First-principles data

Crystal  Space group  System  Theory  Result  observed
PbZrO$_{3}$  Amm2, #38  -  MACE-MPA-0 (machine-learned potential)  average volume per atom 15.3 Å³ per atom  volume = 14.36 Å³/atom (diffraction)
Cs$_{2}$NF  Imm2, #44  (100) surface, slab thickness = 7.4 Å  DFT (r2SCAN)  theoretical E$_{g}$^dir 0.995 eV  -
YAgTe2  P-421m  (100) surface, 3.5 Å film  HSE06@PBE  EA 3.64 eV  -
TaZrCu  I4mm, #107  (100) surface, slab thickness = 4.3 Å  DFT (PBE)  electronic density of states near the Fermi level (within about 0.2 eV) 1.289 states/eV per atom  -